HSE gives Be13Se15 (Cm) a theoretical smallest valence-to-conduction band separation at the same k-point of 1.31 eV.
r²SCAN predicts that Ti₂Fe₂Ru₂AlSiH(010) surface (Pmmm, No. 47) has a surface energy γ of 1.94 J/m².
r²SCAN predicts that CaPd₅(11-21) surface (P6/mmm, No. 191) has a surface energy γ of 1.39 J/m².
r²SCAN gives Hf₂Ni₂Pd₃Pt (Cm, No. 8) a theoretical E_g of 0.00 eV.
r²SCAN+rVV10 gives NbSe₂ (P-62c, No. 190) a volumetric mass density of 5.94 g/cm^3, a decomposition energy ΔE_d (compound minus competing phases) of 16 meV per atom, an E_coh of 5.05 eV/atom and a DOS at E_F of 0.38 per eV per atom. When NbSe2 (hexagonal, P63/mmc) is measured, the density is 6.3 g/cm³ (298 K).
r²SCAN+rVV10 gives HfSn₂O₄ (P2₁/c, No. 14) a bulk elastic modulus of 64 GPa.
r²SCAN predicts that NaHoCd₂O₄ (Cmmm, No. 65) has a volumetric mass density of 7.50 g/cm^3 and a decomposition energy ΔE_d (compound minus competing phases) of 15 meV per atom.
r²SCAN predicts that ScCuBe₃Zn (P-6m2, No. 187) has a V/N of 12.1 Å3/atom.
r²SCAN predicts that Mg₁₂Zn₃AlSe₁₆ (R3m, No. 160) has a V/N of 25.5 Å3/atom.
r²SCAN gives NiIrP₆(100) surface (Pn-3, No. 201) a surface energy γ of 1.06 J/m².
HSE gives BiRhO₃ (R3c, No. 161) a theoretical E_g of 1.96 eV. Measurements on BiRhO3 (Pnma) find a band gap of 1.3 eV (powder, diffuse reflectance).
r²SCAN gives MgNb₂O₆(10-12) surface (P-3, No. 147) (remark: perhaps lowered by a distortion) a surface energy γ of 0.71 J/m².